{"formula": "Mg₆As", "sg": "P3̄", "xc": "DFT (r2SCAN)", "volume [Å³/atom]": 23.2}
{"formula": "MoFe₃Au₃ZnSn", "sg": "P4mm", "xc": "DFT (r2SCAN)", "volume [Å³/atom]": 16.1}
{"formula": "MnAuSi2", "sg": "Pmm2", "xc": "DFT (r2SCAN)", "formation energy [eV/atom]": -0.13}
{"formula": "BaSn₂As₂", "sg": "P4₂mc", "xc": "r2SCAN+rVV10", "volume [Å³/atom]": 31.4}
{"formula": "V₉Cr₃Ni₄", "sg": "P4/mmm", "xc": "DFT (r2SCAN)", "computed band gap [eV]": 0.00}
{"formula": "TeO₂", "sg": "C2/c", "xc": "r2SCAN+rVV10", "volume [Å³/atom]": 15.3, "observed": "TeO2 (P41212): volume = 14.66 Å³/atom (diffraction)"}
{"formula": "Li4Fe4CoAs5", "sg": "P4/n", "xc": "DFT (r2SCAN)", "volume [Å³/atom]": 16.4}
{"formula": "Bi₂Cu₂O₅", "sg": "R3̄m", "xc": "r2SCAN+rVV10", "remark": "the magnetic order is undecided", "largest atomic moment [μB]": 0.66, "magnetisation [T]": 0.00, "size of the spin polarisation at Fermi level [%]": 0.00, "lead of parallel spins over the best other order [meV per magnetic atom]": 0.0}
{"formula": "Th2BC", "sg": "Cmcm", "xc": "DFT (r2SCAN)", "density [g/cm³]": 10.62, "energy above competing phases [meV/atom]": 139, "cohesive energy [eV/atom]": 6.72, "states at Fermi level [per eV per atom]": 0.67}
{"formula": "ZnGeSb₂(001) surface", "sg": "Pna2₁", "xc": "r2SCAN+rVV10", "surface energy [J/m2]": 0.69}
{"formula": "ThCo₂", "sg": "R3̄m", "xc": "DFT (r2SCAN)", "volume [Å³/atom]": 16.2}
{"formula": "Co₄GeSi", "sg": "Pbam", "case": "double counting: fixed, bands: pbesol, kelvin: 600", "xc": "PBEsol+DMFT at 600 K with a fixed double counting, paramagnetic", "paramagnet's gap by DMFT [eV]": 0.0, "mass enhancement by DMFT": 1.67, "electronic heat capacity coefficient γ by DMFT, per formula unit [mJ/(mol K²)]": 36.1, "paramagnet's largest lasting local moment along one axis by DMFT [μB]": 0.57, "largest instantaneous local moment along one axis by DMFT [μB]": 1.47}